DFT results

Task: estimate the revTPSS result for an isolated sheet of HfSe2 (two monolayers in the same orientation, selenium above selenium).
Answer: E_vac − E_VBM 5.6 eV

Q: What does SevenNet-0 (machine-learned potential) give for ordered Mg0.5Zn0.5O (P-6m2)?
A: The volume is 12 Å³ per atom.

Q: What does MACE-MPA-0 (machine-learned potential) give for AuAgInSn (Pmm2) (1/1 SL) (remark: doubtful: it relaxed to a cell whose proportions differ from the given one's by over 8%)?
A: The volume is 23 Å³ per atom.

Q: What does DFT-PBE give for Fe2Co2PdPtNi2 (R3m) (2/2 SL)?
A: The formation enthalpy is 0.1 eV atom⁻¹.

Q: What does DFT-PBEsol give for InAlO3 (Cm)?
A: The average bond length from In to its 4 closest atoms is 2.084 Å.

Q: What does PW91 give for TiSe2 (I-42d)?
A: The formation enthalpy is -0.9 eV atom⁻¹.

Task: estimate the optB88-vdW result for an isolated sheet of MoTe2 (bilayer, 180° twist, Te on top of Te).
Answer: E_vac − E_VBM 5.1 eV

Q: What does DFT (LDA) give for ordered Hg0.5Zn0.5Te (P3m1)?
A: The volume is 31 Å³ per atom.

Q: What does DFT-r2SCAN give for CsKPtC2 (P2/m) (1/1 SL)?
A: The hole conductivity effective mass (directional harmonic mean) is 0.404 m_0.

Task: estimate the GLLB-SC result for a sheet of WS2 (two layers, turned 180°, S over a hollow).
Answer: calculated E_g^dir 2.408 eV

Q: What does optB88-vdW give for NbMoSe2S2 (P-6m2) (2/2 SL) (remark: doubtful)?
A: The density of states within about 0.4 eV of the Fermi energy is 0.415 states/eV per atom.

Q: What does optB88-vdW give for PtPdGe2 (Pmn21)?
A: The density of states within about 0.4 eV of the Fermi energy is 0.307 states/eV per atom.

Task: estimate the MEAM (force field) result for fcc Cu.
Answer: volume 12 Å³ per atom
Measurements on Cu (Fm-3m) find a volume of 11.81 Å³/atom (diffraction).

Q: What does HSE06+D3(BJ) give for an isolated sheet of Bi2SSe2 (two monolayers in the same orientation, selenium above selenium)?
A: The electron affinity is 4.9 eV.

Q: What does DFT-PBE give for SrMgZnN2 (P2/m) (1 + 1 superlattice)?
A: The density is 4.807 g/cc, the nearest-neighbor distance averaged over all atoms is 2.244 Å, the lattice constant a is 6.208 Å, the length of lattice vector b is 3.596 Å, the cell parameter along the c axis is 6.354 Å and the lattice parameter β (conventional cell) is 90.16 °.

Task: estimate the DFT (LDA) result for Sn2Ge2SeSTe2 (P4mm) (1/1 SL) (remark: doubtful: the gap is so narrow that the bands may be crossed or inverted).
Answer: calculated electronic band gap 0.1 eV